First-principles data

monoclinic Ta<sub>4</sub>VCN<sub>4</sub> (Cm), uniaxial strain ε = -1.5% along [001]
functional: r2SCAN meta-GGA
V/N: 10.5 A^3/atom

In2O (Pn-3m)
functional: DFT (PBE)
V/N: 22.4 A^3/atom

monoclinic WV<sub>3</sub>Si<sub>2</sub>Ge<sub>2</sub> (Pm)
functional: r2SCAN meta-GGA
V/N: 14.1 A^3/atom

monoclinic TiSiC<sub>2</sub> (Cm)
functional: DFT (PBE)
V/N: 11.8 A^3/atom

WC-type NbN (P-6m2)
functional: DFT (PBEsol)
V/N: 10.8 A^3/atom
experimental value: volume 10.44 Å³/atom (diffraction)

trigonal TiS<sub>2</sub> (P-3m1), (0001)-plane biaxial strain: +1.5%
functional: GFN1-xTB (tight binding)
remark: doubtful: it relaxed to a cell whose proportions differ from the given one's by over 8%
V/N: 17.7 A^3/atom
experimental value: unstrained TiS2 (P-3m1): volume 19.14 Å³/atom (diffraction)

orthorhombic TiWAl<sub>4</sub> (F222)
functional: EAM (force field)
V/N: 17.1 A^3/atom

trigonal CdMn<sub>3</sub>Te<sub>4</sub> (P-3m1), under an applied pressure of 3 GPa
functional: optB86b-vdW
V/N: 23.0 A^3/atom

orthorhombic ThReB<sub>4</sub> (Cmmm), (001)-plane biaxial strain: +2%
functional: r2SCAN meta-GGA
V/N: 11.5 A^3/atom

CsNiSnF7 (Cmcm)
functional: PBE+U
V/N: 15.5 A^3/atom

orthorhombic MgCdHg<sub>2</sub>Se<sub>4</sub> (Pmm2)
functional: r2SCAN meta-GGA
V/N: 28.6 A^3/atom

tetragonal CoCuAl<sub>4</sub> (P4/mmm)
functional: DFT (PBEsol)
V/N: 15.1 A^3/atom